Calculations on PbCaSb4O12 [P-31m] with PBEsol yield an E_form of -1.8 eV/atom. With PET-OMat-S (machine-learned potential), we obtain for NiPt [P3m1] (-1.6% (11-20) biaxial strain) a cell volume per atom of 13 Å^3/atom. Calculations on Fe2RhCo [P4/mmm] (+2.25% [100]/[001] shear strain) with PBEsol yield a computed E_gap of 0.0 eV. Calculations on cubic BaRuO3 (+1% strain applied along the [111] axis) with PBEsol (remark: doubtful) yield a density of electronic states g(E) within roughly 0.2 eV on either side of the Fermi level of 0.706 states/eV per atom and a maximum site-projected spin moment of 0.602 μ_B. With PBEsol, we obtain for a two-dimensional (2D) nanosheet of MoSeTe an average two-dimensional elastic modulus E2D of 111.7 N/m. With PBE, we obtain for ordered Ta0.5Nb0.5C [P3m1] (at the lattice parameters of TaNbN2) a density of electronic states g(E) within roughly 0.2 eV on either side of the Fermi level of 0.673 states/eV per atom and a mean Fermi velocity ⟨vF⟩ of 3.998 10⁵ m/s. With LDA, we obtain for Pt4AgCuIn2 [P4/mmm] (-4.5% uniaxial strain along [110], other dimensions held) a mean nearest-neighbor separation of 2.699 angstrom, a minimum distance from Pt to its nearest neighbors of 2.691 angstrom and a largest Pt–ligand distance in the first coordination shell of 2.850 angstrom. With PBE, we obtain for a two-dimensional (2D) nanosheet of SnS (at the lattice parameters of PbS) a computed E_gap of 1.4 eV. With PBE, we obtain for HfZrTiN3 [Imm2] a density of electronic states g(E) within roughly 0.2 eV on either side of the Fermi level of 0.381 states/eV per atom. Calculations on cubic perovskite KNbO3 (+2.25% (001) biaxial strain) with CHGNet 0.3.0 (machine-learned potential) yield a cell volume per atom of 14 Å^3/atom. Measurements on unstrained KNbO3 (P4mm) find a volume of 12.98 Å³/atom (diffraction). Calculations on Pb2GeS3 [P3m1] with PBE yield a cell volume per atom of 25 Å^3/atom. With MACE-MPA-0 (machine-learned potential), we obtain for Sr2RuSnO6 [P4/mmm] (remark: not the ground state) a lowest Γ-point phonon frequency excluding acoustic modes (imaginary reported as negative) of 45.30 cm⁻¹. Calculations on HfNb3N4 [Imm2] with PBEsol yield a density of electronic states g(E) within roughly 0.2 eV on either side of the Fermi level of 0.334 states/eV per atom. Calculations on SnGa2O4 [Ama2] with PBE0@PBE yield a computed E_gap of 4.8 eV. With PBEsol, we obtain for AlTaO4 [P-4m2] (remark: doubtful) a hole effective mass (harmonic mean over directions) of 0.987 m0. Calculations on ordered AlAs0.25Sb0.75 [I-42m] (-2.4% (001) biaxial strain) with PBEsol yield a lattice parameter a of 5.902 angstrom, a lattice constant c of 12.36 angstrom, a theoretical density of 4.227 g cm⁻³, a mean nearest-neighbor separation of 2.534 angstrom, a minimum distance from Al to its nearest neighbors of 2.469 angstrom and a largest Al–ligand distance in the first coordination shell of 2.656 angstrom. Calculations on LiPd2FeO4 [P4/nmm] with PBE+U yield a cell volume per atom of 13 Å^3/atom. Calculations on GaAl4As5 [R3m] with GFN1-xTB (tight binding) yield a lowest Γ-point phonon frequency excluding acoustic modes (imaginary reported as negative) of 36.34 cm⁻¹. With LAK, we obtain for Sr2RuBiO6 [Fm-3m] (remark: not the ground state) a cell volume per atom of 15 Å^3/atom. With GLLB-SC, we obtain for RbAlO2 [Fd-3m] a computed minimum direct band gap of 7.213 eV. With PBEsol, we obtain for Y2Mn2S7 [Fd-3m] (magnetic ordering: ferromagnetic) a computed E_gap of 0.0 eV. Calculations on WSTe [Pm] (-1% strain applied along the [010] axis) with r2SCAN+D3(BJ) yield a computed E_gap of 0.0 eV. With PBE, we obtain for Ca2Au2Pb [P4/mbm] (+2% strain applied along the [110] axis) a density of electronic states g(E) within roughly 0.2 eV on either side of the Fermi level of 0.436 states/eV per atom and a σ_uniaxial (tensile > 0) of 1.214 GPa. With rigid-ion Morse (force field), we obtain for Li8SnO6 [P63cm] a modulus of rigidity (Hill average) of 21.32 GPa, an E_Hill of 59.79 GPa, a C11 of 125.2 GPa, a C12 of 100.7 GPa, a C13 of 75.90 GPa and a C33 of 165.2 GPa.